First-principles data

| crystal | space group | system | method | remark | result | measured |
|---|---|---|---|---|---|---|
| Zn₆ZrMg₂ | P6/mmm | - | DFT-HSE06 | - | calculated band gap 0.00 eV | - |
| Bi₂Se₃ | P2₁/m | - | PBEsol+D3 | - | calculated direct band gap 0.973 eV | Bi2Se3 (rhombohedral alpha, R-3m): band gap 0.35 eV |
| GaZn₂LaGe | Imm2 | - | DFT-PBEsol | - | bulk elastic modulus 81 GPa | - |
| InGa2Sb3 | C222 | - | MN12-SX | doubtful: the gap is so narrow that the bands may be crossed or inverted | calculated band gap 0.13 eV | - |
| AlCuAgPt | P4₂/mmc | - | DFT-r2SCAN | - | ΔEf -0.37 eV per atom | - |
| VPb2I6 | C2/m | - | PBEsol+SOC | - | maximum local spin moment 2.621 μ_B; maximum magnitude of the site-projected orbital moment 0.021 μ_B | - |
| K4NiP2S8 | P-1 | - | GW (G₀W₀@r²SCAN) | - | calculated band gap 3.12 eV | - |
| InScRb₂Br₆ | R-3 | - | PET-MAD-S 1.6 (machine-learned potential) | without LO-TO splitting | highest optical phonon frequency at Γ 223 1/cm | - |
| TiAuAgCs₂S₄ | C222 | - | rVV10 | - | ΔEf -1.09 eV per atom | - |
| pyrochlore Ti₂Lu₂O₇ | - | -0.5% strain applied along the [001] axis | r²SCAN+rVV10+SOC | - | volume per atom 11.2 Å³ per atom | - |
| BiZr₂Sc₂Sb | I4mm | - | rVV10 | - | calculated band gap 0.00 eV | - |
| Li₂CsSb | Fm-3m | - | DFT-HSE06 | - | volume per atom 28.0 Å³ per atom | - |
| ScSi2NbO8 | I-4 | - | DFT-r2SCAN | - | reciprocal of the direction-averaged inverse hole effective mass 1.515 m_0 | - |
| SnSrK₂Te₄ | I-42m | +0.75% strain applied along the [100] axis | DFT-PBEsol | without LO-TO splitting | highest optical phonon frequency at Γ 175 1/cm | - |
| ScAgSiSe₄ | I-4 | - | DFT-r2SCAN | - | ρ 4.507 g/cm³; average nearest-neighbor distance 2.385 Å; lattice parameter along the a axis 5.783 Å; unit-cell edge length c 10.94 Å; average nearest-neighbor distance at the 4-coordinate Sc site 2.591 Å | - |
| CuNiBa | P-6m2 | - | SG4 | - | average DOS within approximately ±0.2 eV of the Fermi level 0.648 states/eV per atom; mean magnitude of the group velocity on the Fermi surface 3.761 10⁵ m/s; GH 24.12 GPa; Young's modulus E in the Hill approximation 62.86 GPa; c11 93.81 GPa; c12 48.61 GPa | - |